When LaBiO2 [R-3m, no. 166] is calculated with MACE-MPA-0 (machine-learned potential), the c44 is 6.93 GPa and the polycrystalline Poisson's ratio ν (Hill average) is 0.396.
When LiAgGaBO4 [I-4, no. 82] is calculated with SevenNet-l3i5 (machine-learned potential), the c44 is 55.42 GPa, the polycrystalline Poisson's ratio ν (Hill average) is 0.331, the polycrystalline longitudinal elastic wave velocity vl is 5.833 km/s, the isotropic aggregate VS is 2.934 km/s and the Debye temperature (elastic) is 446.6 K.
When AlPSiS [P3m1, no. 156] is calculated with PET-OMAD-S+D3(BJ) (machine-learned potential), the c44 is 20.58 GPa and the polycrystalline Poisson's ratio ν (Hill average) is 0.233.
When In2Al3As4Sb [I-4m2, no. 119] is calculated with PET-MAD-S 1.6 (machine-learned potential), the c44 is 40.93 GPa, the polycrystalline Poisson's ratio ν (Hill average) is 0.282, the calculated Vickers hardness (empirical relation) is 4.598 GPa, the polycrystalline longitudinal elastic wave velocity vl is 4.661 km/s, the isotropic aggregate VS is 2.567 km/s and the Debye temperature (elastic) is 286.4 K.
When CaAuCd3 [I4mm] is calculated with PET-OMat-S (machine-learned potential), the c44 is 18.99 GPa and the polycrystalline Poisson's ratio ν (Hill average) is 0.407.
We ran PET-OMat-S (machine-learned potential) on Cu7S5SeTe [R3m, no. 160] and found that its c44 is 11.49 GPa, its polycrystalline Poisson's ratio ν (Hill average) is 0.427, its polycrystalline longitudinal elastic wave velocity vl is 4.258 km/s, its isotropic aggregate VS is 1.516 km/s and its Debye temperature (elastic) is 192.3 K.
We ran r2SCAN on SrAuAs [P63/mmc, no. 194] and found that its c44 is 28.53 GPa, its polycrystalline Poisson's ratio ν (Hill average) is 0.257, its polycrystalline longitudinal elastic wave velocity vl is 3.751 km/s, its isotropic aggregate VS is 2.146 km/s and its Debye temperature (elastic) is 243.3 K.
When ZrPd2In [Fm-3m, no. 225] is calculated with r2SCAN, the c44 is 62.59 GPa, the polycrystalline Poisson's ratio ν (Hill average) is 0.385, the polycrystalline longitudinal elastic wave velocity vl is 4.564 km/s, the isotropic aggregate VS is 1.971 km/s and the Debye temperature (elastic) is 253.8 K. In the lab, it shows a Debye temperature of 236 K (Heusler, ceramic, calorimetric, specific heat).
When Ti3Te2Se [R32] is calculated with PET-OMat-S (machine-learned potential), the c44 is 87.56 GPa, the polycrystalline Poisson's ratio ν (Hill average) is 0.227, the polycrystalline longitudinal elastic wave velocity vl is 5.262 km/s, the isotropic aggregate VS is 3.128 km/s and the Debye temperature (elastic) is 379.3 K.
When Ni2InSn2 [P3m1, no. 156] is calculated with PET-OMat-S (machine-learned potential), the c44 is 24.26 GPa, the polycrystalline Poisson's ratio ν (Hill average) is 0.385, the polycrystalline longitudinal elastic wave velocity vl is 3.760 km/s, the isotropic aggregate VS is 1.625 km/s and the Debye temperature (elastic) is 206.0 K.
When rubidium niobate (RbNbO3) [R3m, no. 160] is calculated with PBEsol (remark: doubtful: the cell is unstable against strain in DFT), the c44 is 27.50 GPa, the polycrystalline Poisson's ratio ν (Hill average) is 0.361, the polycrystalline longitudinal elastic wave velocity vl is 5.156 km/s, the isotropic aggregate VS is 2.402 km/s and the Debye temperature (elastic) is 339.0 K.
We ran SevenNet-0 (machine-learned potential) on BaY2Se3 [P-3m1, no. 164] (ordered P-3m1 structure) and found that its c44 is 32.32 GPa, its highest zone-center phonon frequency of the computed cell is 172.7 cm^-1, its energy relative to the ordered C2/m structure is -6.470 meV per atom, its polycrystalline Poisson's ratio ν (Hill average) is 0.338, its polycrystalline longitudinal elastic wave velocity vl is 3.847 km/s and its isotropic aggregate VS is 1.902 km/s.